Computed values

We ran DFT (r2SCAN) on TaNb₃Ti₂C₃ [P3m1] and found that its average DOS within approximately ±0.2 eV of the Fermi level is 0.741 states/eV per atom.
When MgYPd₂ [Fm3̄m] (cell parameters taken from MgYAu₂) is calculated with DFT (PBEsol), the average DOS within approximately ±0.2 eV of the Fermi level is 0.516 states/eV per atom and the avg. Fermi velocity v_F is 6.809 10⁵ m/s.
When NaF (Fm-3m) is measured, the formation enthalpy is -571 kJ/mol (298 K). We ran DFT (PBEsol) on rock-salt sodium fluoride and found that its E_f is -2.7 eV atom⁻¹.
When BaYSe2F [P4/mmm] is calculated with DFT (r2SCAN), the volume per atom is 27 Å^3/atom.
When Fe4GaZn [P-1] is calculated with MACE-MPA-0 (machine-learned potential), the volume per atom is 13 Å^3/atom.
When SiPtO₄ [Cmmm] is calculated with DFT (r2SCAN), the harmonic mean of the directional hole effective masses is 1.359 m₀.
In experiments on unstrained SnTe (Fm-3m), the volume is 31.11 Å³/atom (diffraction). We ran PET-OMat-S (machine-learned potential) on rock-salt SnTe [Fm-3m] (-1% biaxial strain in the (111) plane) and found that its volume per atom is 33 Å^3/atom.
We ran DFT (PBEsol) on L12 Pt₃Ag [Pm3̄m] (remark: doubtful) and found that its avg. Fermi velocity v_F is 4.042 10⁵ m/s.
When Mg₂Hg₂Se₃Te [R3m] is calculated with PET-OMAD-S (machine-learned potential), the volume per atom is 29 Å^3/atom.
When TaW [Fd3̄m] is calculated with optPBE-vdW, the lowest zone-centre optic mode frequency (negative when imaginary) is 158.2 cm⁻¹.
When Sc2SeTe [C2/m] is calculated with DFT (PBEsol), the average DOS within approximately ±0.4 eV of the Fermi level is 0.572 states/eV per atom.
When MgPt₂Si₂ [C2/m] is calculated with DFT (r2SCAN) (remark: without LO-TO splitting), the highest-frequency Γ mode without LO–TO splitting is 428 cm⁻¹.
We ran DFT (r2SCAN) on IrRhAl₂ [Fm3̄m] and found that its electrical resistivity at 300 K is 5 μΩ·cm.
When LaAu₄ZnIn [I4̄m2] (cell parameters taken from SrAu₄ZnIn) is calculated with DFT-LDA, the average DOS within approximately ±0.2 eV of the Fermi level is 0.361 states/eV per atom.
We ran DFT (PBEsol) on ordered ZrIn₀.₅Al₀.₅ [P4/mmm] ((100)-plane biaxial strain: +1%) and found that its lowest zone-centre optic mode frequency (negative when imaginary) is 98.61 cm⁻¹.
We ran HSEsol on Nb₂MoZn [P4/mmm] (remark: doubtful) and found that its avg. Fermi velocity v_F is 5.258 10⁵ m/s.
We ran hybrid DFT (HSE06) on Sr₂Y₂LiAgSe₆ [Amm2] and found that its E_f is -1.9 eV atom⁻¹.
We ran HISS on HfVS₂Se₂ [C2/m] and found that its largest atomic spin magnetic moment is 1.703 μB.
We ran DFT (PBEsol) on Cs₂KLa₃Se₆ [C2/m] and found that its Debye temperature derived from elastic moduli is 200.3 K and its harmonic mean of the directional hole effective masses is 0.537 m₀.
We ran DFT (PBEsol) on Mg₂LaCdP₃ [P6₃/mmc] (cell parameters taken from Mg₂LaZnP₃) and found that its lowest zone-centre optic mode frequency (negative when imaginary) is -50.20 cm⁻¹.
We ran hybrid DFT (HSE06) on LiGeP [R3m] and found that its volume per atom is 19 Å^3/atom.
When Co₂ZnGe₂ [P3̄m1] is calculated with DFT (PBEsol), the in-plane ρ_0 × λ (⊥ c) is 8.152 10⁻¹⁶ Ω m², the c-axis resistivity scaling figure of merit (ρ_0λ) is 20.49 10⁻¹⁶ Ω m², the ν (Hill average) is 0.313, the polycrystalline longitudinal sound velocity is 5.450 km s⁻¹, the polycrystalline transverse sound velocity is 2.843 km s⁻¹ and the Debye temperature derived from elastic moduli is 401.6 K.
We ran DFT (PBEsol) on CsRbPbBrI₃ [Imm2] and found that its average electron effective mass is 0.20 m₀.
When CsGaS₂ [R3̄m] is calculated with DFT (r2SCAN), the lowest zone-centre optic mode frequency (negative when imaginary) is 56.66 cm⁻¹, the average ε_∞ is 5.845, the direction-averaged n(0) is 2.418 and the birefringence (n_e − n_o) is -0.161.